Compound & Space group & System & Functional & Result & observed \\
\hline
La$_6$Cu$_2$SiGeSe$_{14}$ & P3 & uniaxial strain ∥ [1$\bar{1}$00]: -1.2% & r2SCAN0 & calculated smallest direct gap 3.462 eV & - \\
Li$_2$GeSe$_3$ & Imm2 & (001) biaxial strain, ε = +1% & HSE06 & calculated smallest direct gap 1.602 eV; energy relative to the unstrained cell 0.720 meV/atom; mean in-plane stress, positive in tension 0.482 GPa & - \\
B2PSb & R3m & - & PBE0 & calculated smallest direct gap 2.906 eV & - \\
Al$_4$NAs$_2$P & R3m & - & HSE12s & calculated smallest direct gap 0.442 eV; hole mass (harmonic mean over directions) 0.290 m_e; shear modulus (Hill average) 28.90 GPa; Young's modulus (Hill average) 78.69 GPa; elastic constant C11 121.0 GPa; elastic constant C12 96.55 GPa & - \\
alpha-cristobalite silica & P4$_1$2$_1$2 & (001) in-plane biaxial strain of +1%, no out-of-plane cell relaxation & r2SCAN+D4 & calculated smallest direct gap 6.175 eV & unstrained SiO2 (P42/mnm): optical gap = 8.75 eV (single crystal, 290 K, optical absorption threshold) \\
YAgSSe & Cmm2 & +0.75% uniaxial strain along [010] & vdW-DF-cx & calculated smallest direct gap 0.936 eV & - \\
InAlPSb & P222$_1$ & - & WC & calculated smallest direct gap 0.225 eV & - \\
Ga$_5$PAs$_3$Sb & Imm2 & - & HSEsol & calculated smallest direct gap 1.064 eV & - \\